iron cobalt nickel boride (FeCo₄Ni₃B₄) (Amm2, #38), Mn-for-Co substitution (next to 4 B, 2 Co and 9 Ni), 1 of 12 replaced; MACE-MPA-0 (machine-learned potential); substitution energy: -0.1 eV
ordered Ge₀.₅Si₀.₅C (Ama2, #40); r²SCAN+SOC; theoretical band gap: 0.0 eV
cadmium hafnium tin oxide (Cd₂HfSnO₆) (P2₁/c, #14); r²SCANh; theoretical band gap: 3.4 eV
KCuH2 (C2/m), (110) surface, 16.6 Å film; HSE06; theoretical band gap: 2.5 eV
scandium silver antimonide (ScAg₂Sb) (P4/mmm, #123), Hf-for-Sc substitution, 1 of 8 replaced; r²SCAN-L (remark: doubtful: it includes the strain energy of another functional's geometry); substitution energy: 1.0 eV
SnGa₃Al₂Ag₂Ba₂ (C2, #5); SevenNet-l3i5 (machine-learned potential); energy of formation: -0.4 eV per atom
4H-SnS₂, Au-for-Sn substitution, 1 of 18 replaced; r²SCAN+rVV10; theoretical widest gap near the Fermi level: 0.449 eV; theoretical gap between filled and empty levels: 0.392 eV [experiment: undoped SnS2 (4-layer polytype, P63mc): band gap = 2.22 eV (optical absorption)]
aluminum phosphide (AlP) (P4₂/mnm, #136), (0 0 1) facet, slab thickness = 11.7 Å; WC; ionization potential: 5.6 eV
Li3AgBi4Zr2O8Se4 (C222); r²SCAN (remark: doubtful: the cell and its end members may not have kept one structure); energy of mixing from Li2Bi2ZrO4Se2 and Ag2Bi2ZrO4Se2 in the I4/mmm structure: 2.171 meV/atom
intermetallic SrLaAg₁₀ (Pmmm, #47), Au-for-Ag substitution (site 2 of 5), 1 of 20 replaced; WC (remark: doubtful: it includes the strain energy of another functional's geometry); substitution energy: -0.4 eV
KHI₂(1 0 0) (I4/mcm, #140), slab thickness = 7.9 Å; PBEsol; ionization potential: 6.5 eV
1T-NbTe₂ (P3̄m1, #164), Bi-for-Nb substitution, doped with 25% bismuth; optB88-vdW; density of states within about 0.4 eV of the Fermi level: 0.666 states/eV per atom
intermetallic NbIr₂(0 0 1) (I4₁/amd, #141), slab thickness = 12.0 Å; LDA (VWN) (remark: doubtful: it includes the strain energy of another functional's geometry); surface energy: 3.3 J/m²
Mg3PtAu2 (P4/mmm); PBEsol; bulk modulus: 104 GPa
intermetallic Ag₄Cu(1 1 0) (Pmmm, #47), slab thickness = 4.5 Å; r²SCAN+SOC (remark: doubtful: it includes the strain energy of another functional's geometry); surface energy: 1.0 J/m²
MnRaSbF(1 0 0) (P4/nmm, #129), slab thickness = 9.0 Å; HSE03 (remark: not the ground state; doubtful: this k-mesh is coarse for a metal); work function: 2.5 eV